MACE-MPA-0 (machine-learned potential) predicts that distorted-rutile niobium dioxide in I4_1/a, #88 (+1% biaxial strain in the (001) plane) has an average volume per atom of 12.4 Å3/atom. In the lab, unstrained NbO2 (I41/a) shows a volume of 11.71 Å³/atom (diffraction). r2SCAN+rVV10 predicts that orthorhombic Ta2NbWSe8 in Pmm2, #25 has an average volume per atom of 22.0 Å3/atom. r2SCAN+SOC predicts that trigonal PbCd2SeTe2 in P3m1, #156 has an average volume per atom of 36.5 Å3/atom. DFT-HSE06 predicts that rhombohedral Pb3SeO6 in R-3, #148 (remark: doubtful: two programs disagree under PBEsol) has an average volume per atom of 14.6 Å3/atom.